First-principles data

When Co2GeNb2Si (space group P-4m2, tetragonal) is calculated with revTPSS, the ΔH_mix relative to NbCoGe (F-43m) and NbCoSi (F-43m) is 0.252 meV atom⁻¹. We ran HSEsol on a film with its surfaces parallel to the (001) planes of silver nickel oxide (≈7-Å-thick layer with the outermost Ag substituted by Cu, indices in the ordered crystal's lattice basis) and found that its highest spin magnetic moment among all atomic sites is 1.276 μ_B. We ran r²SCAN on a neutral silicon vacancy in C2SiV4 (space group Cmcm, orthorhombic) (simulation box of 42 atoms) and found that its DOS within ~0.4 eV of EF is 0.587 states/eV per atom. We ran r2SCANh on V substituting for Nb (site 2 of 2) in Nb2GeO6 (space group Cc) (1 in 8) and found that its theoretical largest gap near EF is 2.209 eV and its theoretical energy gap between occupied and unoccupied states is 2.209 eV. When francium cadmium iodide (FrCdI3) (space group C2/m, monoclinic) is calculated with PBEsol (remark: without LO-TO splitting), the highest phonon wavenumber at q = 0 (without LO–TO splitting) is 166 cm^-1. In the lab, bulk YNbO4 (C2/c) shows a band gap of 4.1 eV (powder, absorption edge and luminescence excitation). When scheelite yttrium orthoniobate(001) surface (thickness t = 13.6 Å) is calculated with HSE06, the theoretical lowest direct bandgap is 5.547 eV. We ran PBEsol on the (110) surface of VCr3 (space group Cmcm) (9.3 Å film) and found that its DOS within ~0.2 eV of EF is 0.816 states/eV per atom. We ran PET-OMAD-S (machine-learned potential) on Al3Au2HfPtTiZr (space group Pm, monoclinic) and found that its Voigt–Reuss–Hill shear modulus is 58.13 GPa, its Hill Young's modulus EH is 153.3 GPa, its max. Γ phonon freq. (computed cell) is 354.0 cm^-1, its ΔH_mix relative to HfZr2PtAu2Al3 (Amm2) and HfTi2PtAu2Al3 (Amm2) is 1.323 meV atom⁻¹, its VRH Poisson's ratio is 0.319 and its isotropic aggregate VP is 4.550 km s⁻¹. When a neutral tellurium vacancy (next to 2 Ti and 1 Zr) in a sheet of zirconium titanium telluride (Zr2TiTe6) (simulation box of 27 atoms) is calculated with HSE03, the DOS within ~0.4 eV of EF is 0.381 states/eV per atom. When the (110) facet of magnesium silver phosphide (MgAgP) (space group F-43m, cubic) (thickness t = 10.7 Å) is calculated with HSE06, the theoretical lowest direct bandgap is 0.675 eV. When a neutral bromine vacancy (site 1 of 2) in AgBr6Na2Sb (space group R3, rhombohedral) (simulation box of 40 atoms) is calculated with PBEsol, the theoretical energy gap between occupied and unoccupied states is 0.478 eV. We ran MACE-MPA-0 (machine-learned potential) on Ti4CuZn (space group P4/mmm) and found that its E_form is -0.1 eV per atom. When Ni2Pd4Ge3 (space group Amm2) is calculated with r²SCAN, the atomic volume is 14 Å³ per atom. When a neutral indium-on-arsenic antisite defect (next to 1 Al and 3 In) in AlAsInSb (space group P3m1, trigonal) (32 atoms per supercell, pure elements as reference) is calculated with r²SCAN (remark: doubtful), the defect formation enthalpy ΔHf is 2.3 eV. We ran MS0 on C2N2NbZr3 (space group P-6m2, hexagonal) and found that its DOS within ~0.4 eV of EF is 0.301 states/eV per atom. When chlorine incorporated on the oxygen sublattice (next to 3 Ir) in titanium iridium oxide (TiIr3O8) (space group R-3, rhombohedral) (sublattice concentration 1/16) is calculated with PBEsol+DMFT, the maximum long-time d-shell magnetic moment in the paramagnetic phase is 0.050 μ_B and the largest instantaneous d-electron local moment is 1.151 μ_B. We ran EAM (force field) on the (110) facet of Mg-Zr-Co compound MgZr3Co2 (space group P4/mmm, tetragonal) (thickness t = 8.6 Å) and found that its surface energy σ is 1.7 J/m^2. We ran HISS on lithium mercury indium sulfide (Li3Hg2In3S8) (space group P-4, tetragonal) and found that its electron band mass is 0.25 m₀. We ran r²SCAN on MoAl2 (space group Cmcm) and found that its unit-cell edge length a is 3.686 Å, its b-axis length is 13.29 Å, its cell length c is 3.678 Å, its density is 5.525 g cm⁻³, its average nearest-neighbor distance ⟨dNN⟩ is 2.619 Å and its minimum distance between any two atoms is 2.604 Å. When the (11-20) facet of rubidium cadmium iridium chloride (RbCdIrCl6) (space group P312, trigonal) (thickness t = 13.0 Å) is calculated with r2SCAN+rVV10, the electron affinity is 5.2 eV. We ran EV93 on the (010) surface of Sc3Cu (space group Pnma) (13.0 Å film) and found that its theoretical energy gap is 0.0 eV. We ran PET-OMat-S (machine-learned potential) on the V-Cr compound V7Cr (space group I4/mmm, tetragonal) and found that its E_form is 0.0 eV per atom. We ran PBEsol on the (11-20) facet of Co-Ag-Cu compound Co3Ag2Cu2 (space group R3m, rhombohedral) (thickness t = 6.5 Å) and found that its magnetic moment is 0.7 μB/atom. When the (010) facet of sodium lithium zinc selenide (NaLiZnSe2) (space group C2/m, monoclinic) (thickness t = 8.1 Å) is calculated with HISS, the theoretical energy gap is 3.1 eV.